DFT results

* Au1 Cl1 S2 (C2221), uniaxially strained by -1% along [100]: TASK direction-averaged hole mass mh (harmonic mean) 1.491 m_0
* Mg1 Ni2 O3 (Immm): N12 magnetic moment 0.6 μB/atom
* Ge2 N8 Si3 Zr1 (Cc): r2SCAN (remark: doubtful) direction-averaged hole mass mh (harmonic mean) 1.739 m_0
* Ge2 In1 Te3 (Immm), under biaxial strain of +1.5% in the (001) plane: PET-OMat-S (machine-learned potential) average volume per atom 29 Å3/atom
* Fe2 Os1 P4 Ru1 (Pm): LDA magnetic moment 0.0 μB/atom
* Ag1 Au1 Pd2 Sn4 (P-3m1), uniaxially strained by +1.5% along [0001]: r2SCAN (remark: doubtful) ΔE vs. the undeformed cell 1.068 meV per atom
* C8 Hf2 Ta3 V3 (P2/m): vdW-DF2 (remark: doubtful: it includes the strain energy of another functional's geometry) E_f -0.6 eV per atom
* Fr2 H6 Ti1 (P-3m1): r2SCAN direction-averaged hole mass mh (harmonic mean) 1.058 m_0, Voigt–Reuss–Hill shear modulus 7.76 GPa, VRH-averaged elastic modulus E 19.43 GPa, elastic tensor component C11 31.19 GPa, elastic tensor component C12 10.83 GPa
* Ca2 Fe1 Mo1 O6 (I4/m), using the Sr2FeMoO6 cell parameters: HSE06 (remark: doubtful) magnetic moment 0.4 μB/atom; vs measured: unstrained Ca2 Fe1 Mo1 O6 (B-site ordered monoclinic double perovskite, P21/c): saturation moment per atom = 0.36 μB (ceramic, 5 K, SQUID magnetometry)
* Ga1 Si1 (I-4m2): PET-MAD-S 1.6 (machine-learned potential) E_f 0.4 eV per atom
* alpha-AgGaO2: optB88-vdW calculated smallest direct gap 1.557 eV; vs measured: AgGaO2 (β, Pna21): band gap = 2.1 eV
* Cu2ZnGeSTe3 (Cm), +2.4% biaxial strain in the (001) plane: r2SCAN average volume per atom 25 Å3/atom